At the HSE06 level, ScAuCo4 (#216) shows a volume per atom of 14.2 A^3/atom.

At the SCAN level, MgZrNi2 (#225) shows a volume per atom of 14.7 A^3/atom.

According to PBEsol, MoNiAl (#74) has a volume per atom of 12.8 A^3/atom.

At the LDA level, AgInTeSe (#1) shows a volume per atom of 23.5 A^3/atom.

At the HSE06 level, CuSnBi (#186) (under 2 GPa pressure) (remark: doubtful: it relaxed to a cell whose proportions differ from the given one's by over 8%) shows a volume per atom of 23.9 A^3/atom.

At the SevenNet-0 (machine-learned potential) level, KPdS6Br (P312) shows a volume per atom of 35.9 A^3/atom.

According to HSE06, Sr2CuO4 (#139) (under 4 GPa pressure) has a volume per atom of 12.6 A^3/atom.

According to PET-OMAD-S (machine-learned potential), KHf2N3 (P-3m1) has a volume per atom of 13.6 A^3/atom.

At the PET-OMAD-S+D3(BJ) (machine-learned potential) level, HgF2 (#62) ([100] axis strained uniaxially by +1%) shows a volume per atom of 12.7 A^3/atom. As measured, unstrained HgF2 (Fm-3m) has a volume of 14.17 Å³/atom (diffraction).

At the r2SCAN+D3(BJ)-ATM+SOC level, Sn3Se4Te2 (P3m1) (at 3 GPa) shows a volume per atom of 26.2 A^3/atom.

At the PBEsol level, VRuCoSi3 (#160) (under 6 GPa pressure) shows a volume per atom of 13.4 A^3/atom.

According to LDA, CV2 (#164) has a volume per atom of 10.4 A^3/atom. In experiments on CV2 (Pbcn), the volume is 10.99 Å³/atom (diffraction).

At the TM level, CdAl3N (#221) shows a volume per atom of 14.1 A^3/atom.

According to HSEsol, Ba3NiO4 (R-3c) has a volume per atom of 17.8 A^3/atom.

According to MACE-MPA-0 (machine-learned potential), CsSnI3 (#140) has a volume per atom of 48.9 A^3/atom. In experiments on CsSnI3 (Pnma), the volume is 43.59 Å³/atom (300 K, diffraction).

According to LDA, C40 VSi2 (#180) ([11-20] axis strained uniaxially by -1.2%) has a volume per atom of 12.1 A^3/atom. Experiment gives unstrained VSi2 (P6422) a volume of 12.82 Å³/atom (diffraction).

According to WC, Rh2Sn3Pb (#42) (under 3 GPa pressure) has a volume per atom of 19.9 A^3/atom.

At the r2SCAN level, ordered Mg0.5Hg0.5S (#26) shows a volume per atom of 24.3 A^3/atom.

According to PBEsol, GaAl2BN4 (#82) (-1% (001) biaxial strain) has a volume per atom of 9.3 A^3/atom.

At the HSE12s level, Hf6NiAl2 (P-62m) shows a volume per atom of 19.7 A^3/atom.

According to r2SCAN+rVV10, AlGaSb2O8 (#3) (+0.5% (001) biaxial strain) has a volume per atom of 10.3 A^3/atom.

At the HSE06 level, CsRbHgF6 (#156) shows a volume per atom of 19.3 A^3/atom.

According to PBEsol, Ta4Cu3AgAl4 (#10) has a volume per atom of 14.6 A^3/atom.

At the r2SCAN level, CsRb2Na3As2 (#166) shows a volume per atom of 38.2 A^3/atom.

At the PET-OMat-S (machine-learned potential) level, Sr2TiSnO6 (#87) shows a volume per atom of 13.0 A^3/atom.

According to HISS, Au3Li (#123) has a volume per atom of 16.4 A^3/atom. Experimentally, Au3Li (Pm-3m) has a volume of 15.68 Å³/atom (diffraction).

According to EAM (force field), Ti2CoAl3 (#166) (remark: doubtful: it relaxed to a cell whose proportions differ from the given one's by over 8%) has a volume per atom of 16.0 A^3/atom.

At the LDA level, Hf2Pt2ZnHg (#12) shows a volume per atom of 16.9 A^3/atom.

At the r2SCAN level, PbCd2S3 (#44) shows a volume per atom of 28.4 A^3/atom.

According to SG4, TiAg (P4/mmm) has a volume per atom of 16.3 A^3/atom. In the lab, it shows a volume of 17.17 Å³/atom (diffraction).

According to r2SCAN, In3GaP4 (P-4m2) has a volume per atom of 24.3 A^3/atom.

At the MACE-MPA-0 (machine-learned potential) level, Al3P2As (#119) shows a volume per atom of 21.5 A^3/atom.